Simulation summary

In experiments on undoped Al2O3 (R-3c), the band gap is 9.0 eV. We ran WC on vanadium at the Al position in Rh2O3(II)-type alumina (12.5% V substitution) (remark: doubtful) and found that its calculated widest gap near the Fermi level is 2.538 eV.
We ran GW (G₀W₀@r2SCAN) on Ni at the Co position (Ni<sub>Co</sub>) (site 1 of 2) in monoclinic Co<sub>3</sub>C<sub>2</sub>Se<sub>2</sub>O<sub>10</sub> (No. 12) (substitution level 1/6) and found that its calculated widest gap near the Fermi level is 3.051 eV and its calculated gap between filled and empty levels is 3.051 eV.
We ran ωB97X on cubic HoOH (No. 216) and found that its calculated widest gap near the Fermi level is 8.958 eV, its calculated gap between filled and empty levels is 8.958 eV and its largest spin moment on one atom is 3.914 μB.
When Pb substituting for Si in CdI2-type SiS2 (P-3m1) (1 in 9) is calculated with DD-RSH-CAM, the calculated widest gap near the Fermi level is 1.848 eV and the calculated gap between filled and empty levels is 1.848 eV.
As measured, undoped BaZrO3 (cubic perovskite, Pm-3m) has a band gap of 5.3 eV. When Rh at the Zr position (Rh<sub>Zr</sub>) in cubic perovskite barium zirconate (substitution level 1/7) is calculated with B1WC, the calculated widest gap near the Fermi level is 2.362 eV, the calculated gap between filled and empty levels is 1.378 eV, the net spin moment of the cell is 1 μB and the largest spin moment on one atom is 0.678 μB.
When B substituting for Ga (site 5 of 5) in Ga7AlP6As2 (Cmm2) (7.14% B) is calculated with evGW@r2SCAN, the calculated widest gap near the Fermi level is 1.726 eV and the calculated gap between filled and empty levels is 1.726 eV.
We ran RS-DDH on Si at the P position (Si<sub>P</sub>) in tetragonal ordered Mg<sub>0.5</sub>Cd<sub>0.5</sub>GeP<sub>2</sub> (No. 82) (substitution level 1/16) and found that its calculated widest gap near the Fermi level is 0.938 eV, its calculated gap between filled and empty levels is 0.700 eV, its net spin moment of the cell is 1 μB and its largest spin moment on one atom is 0.201 μB.
We ran HISS on BaCuAs (I41md) and found that its calculated widest gap near the Fermi level is 0.993 eV and its calculated gap between filled and empty levels is 0.993 eV.
We ran DFT-PBEsol on orthorhombic ordered AlP<sub>0.5</sub>As<sub>0.5</sub> (No. 29) and found that its calculated widest gap near the Fermi level is 0.678 eV and its calculated gap between filled and empty levels is 0.678 eV.
We ran DFT-PBEsol on Al at the Ge position (Al<sub>Ge</sub>) in trigonal Ba<sub>3</sub>NiGe<sub>2</sub>O<sub>8</sub> (No. 164) (substitution level 1/4) (remark: doubtful) and found that its calculated widest gap near the Fermi level is 1.688 eV.
When Na substituting for V (site 2 of 4) in SrV4O10 (P-1) (1 in 8) is calculated with SCAN+rVV10, the calculated widest gap near the Fermi level is 0.720 eV and the calculated gap between filled and empty levels is 0.616 eV.
In the lab, undoped Ag2SnTe3 (phase not stated) shows a band gap of 0.08 eV (thermal gap, transport). When Bi at the Te position (Bi<sub>Te</sub>) (site 1 of 3) in orthorhombic Ag<sub>2</sub>SnTe<sub>3</sub> (No. 43) (substitution level 1/12) is calculated with DFT-HSE06, the calculated widest gap near the Fermi level is 0.223 eV and the calculated gap between filled and empty levels is 0.000 eV.